crystal & space group & theory & V/N [A^3/atom] & experimental value \\
\hline
Mg2Si & Fm-3m & r2SCAN+rVV10 & 21.1 & volume 21.22 Å³/atom (diffraction) \\
Cu1 Ga1 Rh2 & Fm$\bar{3}$m, No. 225 & r2SCAN & 13.1 & - \\
Al3 Fe1 Zr2 & R$\bar{3}$m, No. 166 & r2SCAN & 17.0 & - \\
LiMgFeF6 & Pc & r2SCAN+U & 11.2 & - \\
Ba1 S5 Si2 & R$\bar{3}$c, No. 167 & r2SCAN & 25.3 & - \\
Co$_3$V$_2$O$_8$ (cobalt orthovanadate) & R$\bar{3}$m, No. 166 & r2SCAN+rVV10 & 10.7 & Co3V2O8 (Cmce): volume 11.07 Å³/atom (diffraction) \\
Mg1 Mo2 O6 Ti1 & Imm2, No. 44 & r2SCAN & 11.3 & - \\
Al1 Be1 In1 Te4 & I$\bar{4}$, No. 82 & HSE06 & 30.7 & - \\
Al1 Be2 Cu1 Se4 & Pmn2$_1$, No. 31 & r2SCAN & 19.4 & - \\
Cr1 Mn3 N5 P1 & P2$_1$, No. 4 & r2SCAN & 11.2 & - \\
FeCrO4(OH) & C2/c & r2SCAN+U & 12.4 & - \\
In2 Li1 Lu1 & Fm$\bar{3}$m, No. 225 & PBE & 23.2 & - \\
H12 K3 Mg4 & Im$\bar{3}$m, No. 229 & r2SCAN & 13.1 & - \\
Li1 O4 Ti1 Y1 & P4/nmm, No. 129 & r2SCAN & 11.4 & - \\
SnNbO3 & P-1 & r2SCAN+rVV10 & 16.0 & - \\
Fe1 Mn1 Pd3 & I4$_1$/amd, No. 141 & r2SCAN & 14.4 & - \\
K1 O6 U1 V1 & Cmme, No. 67 & r2SCAN & 19.8 & K1 O6 U1 V1 (P21/c): volume 15.65 Å³/atom (diffraction) \\
Ga2 Ra1 Te4 & I$\bar{4}$, No. 82 & r2SCAN+rVV10 & 37.8 & - \\
Bi1 Mg1 Sb1 Sr1 & Pnma, No. 62 & r2SCAN & 31.5 & - \\
Au1 Br1 Cl2 Rb1 & I4/mmm, No. 139 & HSEsol & 30.4 & - \\
CuPt-type In$_{0.5}$Ga$_{0.5}$P & - & HSE06 & 23.0 & - \\
Br2 C1 Co2 O3 & C2, No. 5 & r2SCAN+rVV10 & 16.1 & - \\
TiP$_2$ (titanium diphosphide) & Pnma, No. 62 & PBEsol & 13.7 & - \\
Be1 F6 K1 Lu1 & P2$_1$/m, No. 11 & HSE06 & 13.2 & - \\
RaSrCrSbO6 & F-43m & r2SCAN & 13.0 & - \\
Ni1 Si3 U2 & P6/mmm, No. 191 & r2SCAN & 18.6 & - \\
O'3-sodium nickelate & C2/m, No. 12 & r2SCAN+U+rVV10 & 9.7 & volume 9.98 Å³/atom (diffraction) \\
CsTaCl$_6$ (cesium hexachlorotantalate(V)) & P6$_3$mc, No. 186 & r2SCAN & 35.0 & - \\
Cs$_2$AlF$_5$ (cesium pentafluoroaluminate) & P4/mmm, No. 123 & r2SCAN & 20.8 & Cs2AlF5 (Pmn21): volume 19.29 Å³/atom (295 K, diffraction) \\
Li2 S4 Sn1 Sr1 & I$\bar{4}$2m, No. 121 & r2SCAN+rVV10 & 22.0 & volume 21.94 Å³/atom (296 K, diffraction) \\
L12 TaCo3 & Pm-3m & PBEsol & 11.6 & volume 12.36 Å³/atom (diffraction) \\
Ce1 La1 Os4 & R$\bar{3}$m, No. 166 & r2SCAN & 18.7 & - \\